Compound, Symmetry, experimental value, Functional, Cell volume per atom [Å³ per atom]
As7K2Rb, P1, -, r2SCAN+rVV10, 31.9
FHg, I4/mmm, volume 18.25 Å³/atom (diffraction), r2SCAN, 18.5